Calculated properties

Q: What does PBE give for trigonal SrAl<sub>2</sub>Ge<sub>2</sub> in P-3m1 (in the SrAl<sub>2</sub>Si<sub>2</sub> lattice)?
A: The mean distance to the nearest neighbour is 2.676 Å and the mean distance from the Ge site to its 4 nearest neighbours is 2.575 Å.

Q: What does PBE give for tetragonal Nb<sub>2</sub>PtCu in P4/mmm (in the Zr<sub>2</sub>PtCu lattice)?
A: The mean distance to the nearest neighbour is 2.848 Å and the mean distance from the Nb site to its 14 nearest neighbours is 3.061 Å.

Task: estimate the PBEsol result for monoclinic ordered Ba<sub>0.5</sub>Ca<sub>0.5</sub>Mg<sub>2</sub>As<sub>2</sub> in P2/m.
Answer: transverse speed of sound in a polycrystal 3.023 km/s and elastic Debye temperature 341.2 K

Task: estimate the PBEsol result for CdZnTe2 in P3m1 (+1.6% biaxial strain in the (0001) plane).
Answer: mean electron effective mass 0.07 electron masses

Q: What does PBEsol give for monoclinic Ga<sub>2</sub>Al<sub>2</sub>SiO<sub>8</sub> in C2/m?
A: The shear modulus (Hill average) is 90.69 GPa, the Young's modulus (Hill average) is 233.6 GPa, the Poisson's ratio (Hill average) is 0.288, the longitudinal speed of sound in a polycrystal is 8.325 km/s and the transverse speed of sound in a polycrystal is 4.543 km/s.

Q: What does SevenNet-l3i5 (machine-learned potential) give for HfV3O8 in Immm?
A: The bulk modulus is 219 GPa.

In the lab, unstrained AgCl (Fm-3m) shows a highest zone-centre phonon of 119 cm⁻¹ (25 K, far-infrared reflection).
Task: estimate the LDA result for rock-salt AgCl in Fm-3m (+1% (001) biaxial strain) (remark: without LO-TO splitting).
Answer: highest zone-center phonon frequency 148 cm⁻¹

Q: What does PBEsol give for CoCuAl in F-43m (+0.5% biaxial strain in the (111) plane)?
A: The net magnetic moment is 0.20 μB per atom.